formula & symmetry & case & experiment & functional & remark & result \\
\hline
RbPbBi & P6$_3$mc, #186 & - & - & DFT-r2SCAN & - & mass density 6.502 g cm⁻³; average nearest-neighbor distance ⟨d$_{NN}$⟩ 3.290 angstrom; lattice constant a 4.710 angstrom; length of lattice vector c 13.34 angstrom; Pb-site bond length averaged over the 3 nearest neighbours 3.091 angstrom \\
FePd$_2$Zn & I4/mmm, #139 & ↑↓↑↓ spin order & - & rVV10 & - & magnetic moment per atom 0.00 μ_B/atom \\
Ti3WRu3Co & P4mm & - & - & DFT-r2SCAN & - & E$_f$ -0.53 eV/atom \\
C12H12N2Te2 & P-1 & -1.5% uniaxial strain along [001] & - & r2SCAN+rVV10 & - & electron effective mass m* 1.32 mₑ \\
ordered Hf$_{0.25}$Ti$_{0.75}$O$_2$ & Cm, #8 & (001)-plane biaxial strain: -1% & - & DFT-r2SCAN & - & hole effective mass (harmonic mean over directions) 2.790 mₑ; elastic strain energy 2.338 meV per atom; mean in-plane normal stress in the tension-positive convention -2.881 GPa \\
ordered Sn$_{0.25}$Ge$_{0.125}$Si$_{0.625}$ & Cmm2, #35 & - & - & DFT-r2SCAN & - & atomic volume 23.7 A^3/atom \\
ZnHgSSe & P3m1, #156 & (10$\bar{1}$0)-plane biaxial strain: -4.5% & - & rVV10+U & - & elastic strain energy 26.95 meV per atom; mean in-plane normal stress in the tension-positive convention -3.761 GPa \\
P & R$\bar{3}$m, #166 & under uniaxial strain of +1.2% in the [0001] direction & - & rVV10 & - & elastic strain energy 0.231 meV per atom; σ (uniaxial, tension positive) 0.267 GPa \\
SrTi$_2$HfO$_6$ & P$\bar{6}$m2, #187 & - & - & PET-OMat-S (machine-learned potential) & without LO-TO splitting & highest phonon wavenumber at q = 0 (without LO–TO splitting) 718 cm⁻¹ \\
KCuC2 & P4/mmm & - & KCuC2 (P42/mmc): volume 22.92 Å³/atom (diffraction) & r2SCAN+D3(BJ) & - & atomic volume 21.7 A^3/atom \\
tetragonal MnInCu$_2$Se$_4$ & #121 & - & - & PBEsol+DMFT & - & largest paramagnetic-state d-shell local moment at long times 4.211 μ_B; maximum short-time (τ = 0) d-shell moment 4.291 μ_B \\
Na$_3$AlF$_6$ & I4/mmm, #139 & - & - & vdW-DF-cx & doubtful & hole effective mass (harmonic mean over directions) 5.601 mₑ \\
C$_6$H$_{11}$NO$_2$ & P$\bar{1}$, #2 & +1.5% strain along [010], no Poisson relaxation & - & rVV10 & doubtful: a label or description may not fit the structure that was computed & hole effective mass (harmonic mean over directions) 8.239 mₑ; σ (uniaxial, tension positive) 0.354 GPa \\
NiAgIr$_6$ & P4/mmm, #123 & - & - & DFT-PBEsol & - & second-order elastic constant C$_{13}$ 246.8 GPa; second-order elastic constant C$_{33}$ 447.4 GPa; second-order elastic constant C$_{44}$ 157.9 GPa; largest atomic spin magnetic moment 0.707 μ_B; Voigt-Reuss-Hill Poisson ratio ν$_{VRH}$ 0.314; polycrystalline longitudinal sound velocity 5.017 km s⁻¹ \\
CaPd$_4$O$_8$ & R$\bar{3}$m, #166 & same cell size and shape as BaPd$_4$O$_8$ & - & HISS+SOC & doubtful & computed lowest direct bandgap 1.634 eV \\
Li$_2$O & Pnma, #62 & - & - & LAK & - & electron effective mass m* 0.87 mₑ \\